{"formula": "appearance of O⁺ from gaseous GeOI under electron impact (co-products: GeI + 2 e⁻)", "xc": "B2GP-PLYP-D3(BJ)//ωB97X-D3(BJ)", "remark": "not checked against measurements", "thermodynamic threshold energy at 0 K [eV]": 17.71}
{"formula": "rutile O₂Ti", "case": "H interstitial (Hᵢ), q = +1", "xc": "r2SCAN meta-GGA", "average Bader charge of 2 O atoms 5.0 Å from the defect center [e]": -1.17}
{"formula": "aqueous-phase redox equilibrium [RuF(OH)₂(H₂O)₃]⁺ + e⁻ ⇌ [RuF(OH)₂(H₂O)₃]⁰", "xc": "PBE0-D3(BJ)/SMD//B3LYP-D4 with 12 explicit outer waters", "remark": "the method's mean absolute error on like measurements is 0.19 V", "E° vs SHE [V]": 0.70}
{"formula": "Cl-covered InP(110) at a coverage of 1.4 Cl atoms/nm², starting from the clean surface", "case": "1.47 nm² slab cell", "xc": "r2SCAN+rVV10", "total number of ruptured back bonds in the cell": 0.0}
{"formula": "gas-phase dissociative electron capture by [GeF₄(thf)] producing a free F atom and [GeF₃(thf)]⁻ in the form of a weakly bound ion–molecule complex", "case": "thf: tetrahydrofuran", "xc": "B2GP-PLYP-D3(BJ)//ωB97X-D3(BJ)", "remark": "not checked against measurements", "thermodynamic threshold energy at 0 K [eV]": 1.76}
{"formula": "reaction CN* → C* + N* on Si-terminated NiSi₂(111)", "xc": "harmonic transition-state theory on rev-vdW-DF2", "remark": "this method missed its lab check on barriers; the surface itself rearranges; a much lower path may exist", "log10 k_fwd (s⁻¹) at 200 °C": -18.1, "log10 k_fwd (s⁻¹) at 300 °C": -13.0, "log10 k_fwd (s⁻¹) at 400 °C": -9.4}
{"formula": "Pd2Be", "sg": "I4/mmm", "xc": "RPBE", "unit cell dimension a [Å]": 2.797, "c [Å]": 9.943, "experiment": "a = 2.75, c = 9.715 Å (295 K, powder X-ray diffraction)"}
{"formula": "gaseous Hf(NHMe)(OMe)3", "case": "name: trimethoxo(methylamido)hafnium", "xc": "ωB97M-V//ωB97X-D3(BJ)", "remark": "not checked against measurements; the ion is at best metastable", "EA_adiab [eV]": -0.66, "VDE (anion) [eV]": 0.37}
{"formula": "the hcp Ru(0001) / 14.3 O atoms per nm² / CsCl-type RuAl(110) junction", "case": "listed from the bottom up, matched at 15:8 surface cells, strained by up to 2%, close-packed rows parallel", "xc": "r2SCAN meta-GGA", "remark": "an idealized interface; a lower structure may exist", "Q_Bader/A of the O [e/nm²]": -23.5}
{"formula": "2H-Se₂W", "case": "H interstitial (Hᵢ), 2H polytype, at the measured lattice, charge +1, D3h symmetry, local vibrational mode: the highest of 2, 2-fold degenerate", "xc": "r2SCAN meta-GGA", "wave number within the harmonic approximation [cm⁻¹]": 1351, "harmonic vibrational wavenumber (fewer displacements, as in the comparison of functionals) [cm⁻¹]": 1353, "harmonic LVM frequency ω after D-for-H substitution at the defect [cm⁻¹]": 957}
{"formula": "interstitial N at the coincidence interface of B20 CoSi(001) with Ti-terminated TiN(111)", "case": "one solute atom per 1.15 nm², matched at 6:15 surface cells, rotated by 0°, TiN strained by 1.5% and -2.4%", "xc": "r2SCAN meta-GGA", "remark": "this method missed its lab check; an idealized interface, with no sites tried inside the TiN; the host has moments that may be an artifact; the interface was relaxed in a higher electronic state; the conductor would break within itself first", "free-surface minus interface segregation energy per solute atom (Rice-Wang, negative = embrittling), with the solute on the CoSi fracture surface [eV]": 0.54, "solute-induced change in the work of separation per unit area, with the solute left on the CoSi fracture surface [J m⁻²]": 0.08}
{"formula": "clean Ru(0001)", "case": "reaction [C2H3O2]* + HfCp(OMe)3 → OMe* + [C2H3O2]Hf(C5H5)(OMe)2* (HfCp(OMe)3 = (cyclopentadienyl)trimethoxohafnium) at a full inhibitor layer of acetic acid (bound by AcOH → C2H3O2* + ½ H2; 7.6 per nm²), in-plane cell area 1.57 nm²", "xc": "optB88-vdW//r2SCAN+rVV10", "remark": "not checked against measurements; from a constrained structure, not a true saddle; its electronic state is in doubt", "TS energy relative to separated reactants [eV]": 4.30, "activation barrier relative to the adsorbed state [eV]": 4.99}
{"formula": "Ba-substituted polar orthorhombic HfO₂ with Ba on 3.12% of cation sites and 1.56% of the O sites vacant to compensate it", "case": "film orientation (111), +2% biaxial strain, Hf₃₁BaO₆₃ simulation cell, one quasi-random structure", "xc": "r2SCAN meta-GGA", "remark": "not checked against measurements", "a-axis length [Å]": 5.320, "unit-cell edge b [Å]": 5.075, "lattice parameter c [Å]": 5.118}
{"formula": "gaseous IrO", "case": "name: iridium monoxide", "xc": "PBE0-D3(BJ)//ωB97X-D3(BJ)", "remark": "not checked against measurements; includes a large, rough spin-orbit shift", "VDE (anion) [eV]": 1.98}
{"formula": "gaseous Si(NMe2)3", "case": "name: tris(dimethylamido)silicon", "xc": "binary-encounter-Bethe (BEB) theory on Hartree-Fock orbitals with an ωB97M-V threshold", "remark": "not checked against measurements", "total electron ionization cross section at 8 eV [Å²]": 0.427, "total electron ionization cross section at 10 eV [Å²]": 0.955, "total electron ionization cross section at 12 eV [Å²]": 1.99, "total electron ionization cross section at 15 eV [Å²]": 3.94, "total electron ionization cross section at 20 eV [Å²]": 9.28, "total electron ionization cross section at 30 eV [Å²]": 17.6}
{"formula": "elementary step CHOH* + * → HCO* + H* on W(110)", "xc": "rev-vdW-DF2", "remark": "not checked against measurements", "reaction energy with each species adsorbed separately [eV]": -1.54}
{"formula": "near-interface O vacancy in a-Al₂O₃/β-Ga₂O₃(2̄01)", "case": "2.6 Å into the amorphous Al2O3 from interface 2, at a site bonded to 3 Al, Fermi level at the VBM of β-Ga2O3, against O2 molecules", "xc": "HSE06 hybrid DFT", "remark": "one site in one model; not checked against measurements", "E_form(q = +1) [eV]": 2.94, "E_form(q = 0) [eV]": 6.38}
{"formula": "α-quartz SiO2(0001) with 9.7 F per nm²", "case": "etch step (*O)2SiF2 + H2O(g) → (*O)SiF2(OH) + *OH (H2O breaking the Si-O back bond), 1.44 nm² cell", "xc": "transition-state theory on RPBE//r2SCAN+rVV10", "remark": "r2SCAN+rVV10 missed its lab check on barriers; a higher saddle may lie on the way", "common logarithm of the rate in s⁻¹ per empty site for crossing the barrier from the gas at 1 Torr and 25 °C": -20.4, "common logarithm of the rate in s⁻¹ per empty site for crossing the barrier from the gas at 1 Torr and 250 °C": -10.8, "common logarithm of the rate in s⁻¹ per empty site for crossing the barrier from the gas at 1 Torr and 600 °C": -5.6}
{"formula": "dicobalt hexacarbonyl tert-butylacetylene adsorbed on a free sheet of graphene", "case": "coverage 0.77 per nm², intact", "xc": "r2SCAN+rVV10", "smallest interatomic distance between non-bonded adsorbate H and surface C atoms [Å]": 2.48, "largest change in cobalt-cobalt bond length on adsorption [Å]": 0.017, "largest adsorption-induced change in Co-C bond length [Å]": -0.013}
{"formula": "amorphous InZnO_x (In/Zn = 1/1)", "case": "O atom (bonded to 2 In and 2 Zn at 1.95 to 2.18 Å), defect-free, melt-quenched sample 4", "xc": "r2SCAN with semicore states", "remark": "such values missed their lab check; a learned potential made the glass; the sign means little, as η is near 1", "C_Q(¹⁷O) [MHz]": -1.52}
{"formula": "a parallel bilayer of MoSe2 in AbA BcB stacking", "case": "sites lettered from the bottom, anions in capitals", "xc": "optB86b-vdW", "remark": "not checked against measurements; sensitive to the choice of valence shells", "vdW gap d_vdW (atomic plane to atomic plane) [Å]": 3.170}
{"formula": "bare α-Al₂O₃ (0001) substrate", "case": "surface Al atom (bonded to 3 O, and to Cl of the adsorbate; 0.6 Å above the adsorbate-free surface's top heavy atom; one of 2 alike) beside reacted SiH2Cl2 (split into SiH2 (on O) and 2 × Cl (on Al)), at a coverage of 0.73/nm²", "xc": "PBEsol ΔSCF on r2SCAN+rVV10 geometries", "remark": "its lab check passed, but had no case like this; other products may be lower", "XPS chemical shift of Al 2p3/2 from the substrate component [eV]": -0.16}
{"formula": "non-crystalline Ga₂O₃", "case": "H atom (of a hydroxyl; nearest O at 0.975 and 1.74 Å; its O has Ga at 1.87 Å (which has 4 O), Ga at 1.89 Å (4 O)) at an O vacancy holding two H (charge +2; as one H on metal and a hydroxyl; the missing O was bonded to 3 Ga; nearest metals Ga at 1.8 Å, Ga at 1.9 Å, Ga at 2.4 Å, Ga at 3.1 Å and Ga at 3.5 Å)", "xc": "HSE06 on r2SCAN geometries", "remark": "such values missed their lab check, which had only other elements; a learned potential made the glass", "NQCC C_Q for ²H [MHz]": 0.249, "quadrupolar asymmetry parameter η_Q": 0.09}
{"formula": "third transition state in the aqueous cleavage of the In-O bond of In(OH)2(H2O)-OSn(OH)3 (a cluster model of an oxide of In, Ga, Zn or Sn, such as IGZO or ITO) by oxalic acid", "case": "3 further explicit waters, etchant at 1 mol/L, a path on which the metal first binds the new group; at this point: In-O breaks", "xc": "ωB97M-V/SMD//B3LYP-D4", "Wiberg bond order (WBO) of the indium–oxygen bond to the leaving group": 0.10, "q_IAO(central In) [e]": 1.59, "partial charge on the leaving oxygen from intrinsic atomic orbital analysis [e]": -0.89}